First-principles data

HSE06 run on MgZn2O3 (space group Cmc21), (110) surface, 9.7 Å film finished: calculated energy band gap = 3.5 eV [lab value: MgZn2O3 (alloy, P63mc): band gap 3.99 eV (film, optical transmission)]
r2SCAN+D3(BJ) run on GaIn3Se4 (space group Pm) finished: calculated energy band gap = 0.8 eV
PBEsol run on ZrGe2SiO8 (space group Pm) finished: calculated energy band gap = 1.5 eV
WC run on γ-P3N5 (space group Imm2), (100) surface, 5.2 Å film finished: calculated energy band gap = 0.9 eV [lab value: P3N5 (amorphous): optical gap 5.1 eV (film, approximate value)]